DFT results

According to DFT-r2SCAN, Al16La2Pd9 (#71) has a calculated band-gap energy of 0.00 eV. According to DFT-r2SCAN, Ca2Ni2Si (#43) has a calculated band-gap energy of 0.00 eV. At the DFT-r2SCAN level, F22Sr5Zr3 (#18) shows a calculated band-gap energy of 6.26 eV. According to DFT-HSE06, RbCaCuCl4 (P21/m) has a calculated band-gap energy of 4.45 eV. At the DFT-r2SCAN level, GaNbTa6 (#200) shows a calculated band-gap energy of 0.00 eV. According to DFT-r2SCAN, CaPd6Ge4 (P-6m2) has a calculated band-gap energy of 0.00 eV. According to DFT-HSE06, Ac2H2SeTe (#164) has a calculated band-gap energy of 2.90 eV. According to GW (G0W0 from r²SCAN), S2SeZn3 (#9) has a calculated band-gap energy of 3.31 eV. According to DFT-HSE06, NaSr2SbO (P4/mmm) has a calculated band-gap energy of 0.99 eV. At the DFT-HSE06 level, Cl6K5Rb (#12) shows a calculated band-gap energy of 6.54 eV. According to DFT-HSE06, La4BiCl5 (C2/m) has a calculated band-gap energy of 0.00 eV. At the DFT-HSE06 level, FeNi (#194) shows a calculated band-gap energy of 0.00 eV. At the DFT-HSE06 level, Ba3CrO9Ta2 (#12) shows a calculated band-gap energy of 2.33 eV. At the DFT-r2SCAN level, Ca2CrN4Zn (#31) shows a calculated band-gap energy of 1.18 eV. According to DFT-r2SCAN, In5Zr (#123) has a calculated band-gap energy of 0.00 eV. At the DFT-r2SCAN level, Cu2GaZn8 (#12) shows a calculated band-gap energy of 0.00 eV. At the DFT-r2SCAN level, NaS2Tb (#166) (remark: 4f levels left out) shows a calculated band-gap energy of 2.63 eV. At the DFT-HSE06 level, trigonal yttrium oxyfluoride shows a calculated band-gap energy of 6.64 eV. In the lab, it shows a band gap of 7.2 eV (powder). At the DFT-HSE06 level, CrO4Sc (#70) shows a calculated band-gap energy of 1.54 eV. According to DFT-HSE06, C9H6O3W (P21/m) has a calculated band-gap energy of 3.55 eV. At the DFT-HSE06 level, C16H16FN3O4 (P-1) shows a calculated band-gap energy of 3.66 eV. At the DFT-HSE06 level, C14H8N2O4 (#7) shows a calculated band-gap energy of 2.97 eV. According to DFT-HSE06, CsPbInBr6 (P312) has a calculated band-gap energy of 3.53 eV. At the DFT-HSE06 level, As2BaCdMg (#156) shows a calculated band-gap energy of 1.31 eV.